{"formula": "zincblende zinc sulphide", "sg": "F-43m", "observed": "shear modulus = 32.3 GPa (sphalerite), Young's modulus = 74.5 GPa (zinc blende), C11 = 107.9 GPa (cubic, single crystal, 298 K), C12 = 65 GPa (cubic, single crystal), C44 = 46.1 GPa (cubic, 293 K), Poisson's ratio = 0.28 (Cleartran grade)", "xc": "Stillinger-Weber (force field)", "shear modulus (Hill average) [GPa]": 21.84, "Young's modulus (Hill average) [GPa]": 59.98, "elastic constant C11 [GPa]": 104.5, "elastic constant C12 [GPa]": 66.16, "elastic constant C44 [GPa]": 23.81, "Poisson's ratio (Hill average)": 0.373}
{"formula": "B2 TiRu", "xc": "PET-MAD-S 1.6 (machine-learned potential)", "shear modulus (Hill average) [GPa]": 102.9, "Young's modulus (Hill average) [GPa]": 256.1, "elastic constant C11 [GPa]": 390.6, "elastic constant C12 [GPa]": 55.44, "elastic constant C44 [GPa]": 73.41, "Poisson's ratio (Hill average)": 0.245}
{"formula": "CsCl-type RhY", "xc": "PBE", "shear modulus (Hill average) [GPa]": 34.06, "Young's modulus (Hill average) [GPa]": 92.45, "elastic constant C11 [GPa]": 149.2, "elastic constant C12 [GPa]": 87.11, "elastic constant C44 [GPa]": 36.24, "Poisson's ratio (Hill average)": 0.357}
{"formula": "cubic aluminum phosphide", "sg": "F-43m", "case": "lattice fixed to that of AlAs", "xc": "optB86b-vdW", "shear modulus (Hill average) [GPa]": 43.52, "Young's modulus (Hill average) [GPa]": 101.0, "elastic constant C11 [GPa]": 92.83, "elastic constant C12 [GPa]": 27.83, "elastic constant C44 [GPa]": 52.92}
{"formula": "monoclinic Co3RuGe2Si2", "sg": "Cm", "xc": "MACE-MPA-0 (machine-learned potential)", "shear modulus (Hill average) [GPa]": 72.03, "Young's modulus (Hill average) [GPa]": 190.5, "Poisson's ratio (Hill average)": 0.322, "longitudinal speed of sound in a polycrystal [km/s]": 6.045, "transverse speed of sound in a polycrystal [km/s]": 3.095, "elastic Debye temperature [K]": 436.4}
{"formula": "hexagonal CuRb4PBr3", "sg": "P-6m2", "xc": "PET-OMat-S (machine-learned potential)", "shear modulus (Hill average) [GPa]": 5.27, "Young's modulus (Hill average) [GPa]": 14.00, "elastic constant C11 [GPa]": 15.25, "elastic constant C12 [GPa]": 11.22, "elastic constant C13 [GPa]": 4.61, "elastic constant C33 [GPa]": 65.64}
{"formula": "MgCdS2", "sg": "P3m1", "xc": "PBEsol", "shear modulus (Hill average) [GPa]": 16.37, "Young's modulus (Hill average) [GPa]": 44.96, "elastic constant C11 [GPa]": 84.38, "elastic constant C12 [GPa]": 51.95, "elastic constant C13 [GPa]": 44.33}
{"formula": "antiperovskite ZnCo3C", "xc": "r2SCAN", "remark": "doubtful", "shear modulus (Hill average) [GPa]": 75.44, "Young's modulus (Hill average) [GPa]": 198.0, "elastic constant C11 [GPa]": 344.0, "elastic constant C12 [GPa]": 91.29, "elastic constant C44 [GPa]": 52.70, "Poisson's ratio (Hill average)": 0.312}
{"formula": "hexagonal Sn2AgAuLi2", "sg": "P-6m2", "xc": "PET-OMAD-S (machine-learned potential)", "shear modulus (Hill average) [GPa]": 8.84, "Young's modulus (Hill average) [GPa]": 25.34, "elastic constant C11 [GPa]": 93.24, "elastic constant C12 [GPa]": 89.43, "elastic constant C13 [GPa]": 26.22, "elastic constant C33 [GPa]": 105.1}
{"formula": "orthorhombic AuFeSi2", "sg": "Pmn21", "xc": "PET-OMat-S (machine-learned potential)", "shear modulus (Hill average) [GPa]": 60.90, "Young's modulus (Hill average) [GPa]": 160.1, "Poisson's ratio (Hill average)": 0.315, "longitudinal speed of sound in a polycrystal [km/s]": 5.002, "transverse speed of sound in a polycrystal [km/s]": 2.602, "elastic Debye temperature [K]": 357.5}
{"formula": "aluminum antimonide", "observed": "shear modulus = 32.5 GPa (isotropic average), Young's modulus = 83 GPa (polycrystal, 298 K), C11 = 87.69 GPa (zinc blende, 300 K), C12 = 43.4 GPa, C44 = 41.5 GPa (300 K)", "xc": "LDA", "shear modulus (Hill average) [GPa]": 30.18, "Young's modulus (Hill average) [GPa]": 76.92, "elastic constant C11 [GPa]": 84.79, "elastic constant C12 [GPa]": 42.82, "elastic constant C44 [GPa]": 38.50}
{"formula": "rhombohedral MgSrO2", "sg": "R-3m", "case": "external pressure of 4 GPa", "xc": "PET-MAD-S 1.6 (machine-learned potential)", "shear modulus (Hill average) [GPa]": 71.63, "Young's modulus (Hill average) [GPa]": 180.7, "elastic constant C11 [GPa]": 199.0, "elastic constant C12 [GPa]": 94.70, "elastic constant C13 [GPa]": 70.39, "elastic constant C33 [GPa]": 273.2}
{"formula": "rhombohedral MgBaS2", "sg": "R-3m", "xc": "MACE-MPA-0 (machine-learned potential)", "shear modulus (Hill average) [GPa]": 20.34, "Young's modulus (Hill average) [GPa]": 54.04, "elastic constant C11 [GPa]": 73.39, "elastic constant C12 [GPa]": 46.95, "elastic constant C13 [GPa]": 34.58, "elastic constant C33 [GPa]": 94.33}
{"formula": "Heusler SnAg2Li", "sg": "Fm-3m", "xc": "PET-OMat-S (machine-learned potential)", "shear modulus (Hill average) [GPa]": 13.18, "Young's modulus (Hill average) [GPa]": 36.78, "elastic constant C11 [GPa]": 61.56, "elastic constant C12 [GPa]": 57.38, "elastic constant C44 [GPa]": 34.56, "Poisson's ratio (Hill average)": 0.396}
{"formula": "InAlP2", "sg": "P3m1", "xc": "PET-OMat-S (machine-learned potential)", "shear modulus (Hill average) [GPa]": 37.97, "Young's modulus (Hill average) [GPa]": 96.22, "elastic constant C11 [GPa]": 121.2, "elastic constant C12 [GPa]": 47.39, "elastic constant C13 [GPa]": 34.46, "elastic constant C33 [GPa]": 145.2}
{"formula": "rhombohedral Ru2BiNaO6", "sg": "R3", "xc": "MACE-MPA-0 (machine-learned potential)", "shear modulus (Hill average) [GPa]": 41.97, "Young's modulus (Hill average) [GPa]": 113.0, "energy relative to the P4mm structure [meV/atom]": -61.36, "Poisson's ratio (Hill average)": 0.346, "longitudinal speed of sound in a polycrystal [km/s]": 4.947, "transverse speed of sound in a polycrystal [km/s]": 2.398}
{"formula": "cubic hafnia", "sg": "Fm-3m", "case": "lattice fixed to that of CeO2", "observed": "unstrained HfO2 (P21/c): shear modulus = 109.2 GPa (powder, sonic resonance at room temperature); unstrained HfO2 (monoclinic, P21/c): Young's modulus = 240 GPa (298 K)", "xc": "vdW-DF-cx+U", "shear modulus (Hill average) [GPa]": 39.35, "Young's modulus (Hill average) [GPa]": 100.8, "elastic constant C11 [GPa]": 307.8, "elastic constant C12 [GPa]": -39.25, "elastic constant C44 [GPa]": 4.15}
{"formula": "hexagonal BiCd2", "sg": "P6/mmm", "xc": "PET-OMAD-S (machine-learned potential)", "shear modulus (Hill average) [GPa]": 6.31, "Young's modulus (Hill average) [GPa]": 18.24, "elastic constant C11 [GPa]": 77.77, "elastic constant C12 [GPa]": 64.05, "elastic constant C13 [GPa]": 41.41, "elastic constant C33 [GPa]": 65.69}
{"formula": "trigonal zinc silicon nitride", "sg": "P3m1", "xc": "MACE-MPA-0 (machine-learned potential)", "shear modulus (Hill average) [GPa]": 87.13, "Young's modulus (Hill average) [GPa]": 222.3, "elastic constant C11 [GPa]": 289.1, "elastic constant C12 [GPa]": 105.1, "elastic constant C13 [GPa]": 76.16, "elastic constant C33 [GPa]": 401.6}
{"formula": "zinc oxide", "observed": "shear modulus = 46.3 GPa (wurtzite, single crystal, 298 K, Hill average from single-crystal constants, ultrasonic pulse), Young's modulus = 124 GPa (298 K), C11 = 209 GPa (zincite, single crystal, 298 K), C12 = 121.1 GPa (zincite, single crystal, 298 K), C13 = 105 GPa (wurtzite), C33 = 210.9 GPa (single crystal, 300 K)", "xc": "PET-MAD-S 1.6 (machine-learned potential)", "shear modulus (Hill average) [GPa]": 41.11, "Young's modulus (Hill average) [GPa]": 112.9, "elastic constant C11 [GPa]": 206.8, "elastic constant C12 [GPa]": 129.0, "elastic constant C13 [GPa]": 111.1, "elastic constant C33 [GPa]": 219.3}
{"formula": "orthorhombic Zr3CN2", "sg": "Immm", "xc": "PET-OMat-S (machine-learned potential)", "shear modulus (Hill average) [GPa]": 149.1, "Young's modulus (Hill average) [GPa]": 368.5, "Poisson's ratio (Hill average)": 0.236, "longitudinal speed of sound in a polycrystal [km/s]": 7.867, "transverse speed of sound in a polycrystal [km/s]": 4.623, "elastic Debye temperature [K]": 658.2}
{"formula": "cadmium telluride", "observed": "shear modulus = 14.2 GPa, Young's modulus = 36.5 GPa (polycrystal, 298 K, hot-pressed Irtran), C11 = 53 GPa (zincblende), C12 = 38.4 GPa (zincblende, 77 K), C44 = 19.6 GPa (zincblende, 77 K), Poisson's ratio = 0.4", "xc": "PET-OMAD-S (machine-learned potential)", "shear modulus (Hill average) [GPa]": 13.58, "Young's modulus (Hill average) [GPa]": 36.68, "elastic constant C11 [GPa]": 51.54, "elastic constant C12 [GPa]": 35.43, "elastic constant C44 [GPa]": 19.27, "Poisson's ratio (Hill average)": 0.350}
{"formula": "HfZr2N3", "sg": "P-3m1", "xc": "PET-OMat-S (machine-learned potential)", "shear modulus (Hill average) [GPa]": 131.8, "Young's modulus (Hill average) [GPa]": 334.2, "elastic constant C11 [GPa]": 407.4, "elastic constant C12 [GPa]": 143.9, "elastic constant C13 [GPa]": 172.0, "elastic constant C33 [GPa]": 372.3}
{"formula": "rocksalt indium nitride", "sg": "Fm-3m", "xc": "optB88-vdW", "shear modulus (Hill average) [GPa]": 95.91, "Young's modulus (Hill average) [GPa]": 238.9, "elastic constant C11 [GPa]": 254.6, "elastic constant C12 [GPa]": 107.6, "elastic constant C44 [GPa]": 114.6, "Poisson's ratio (Hill average)": 0.246}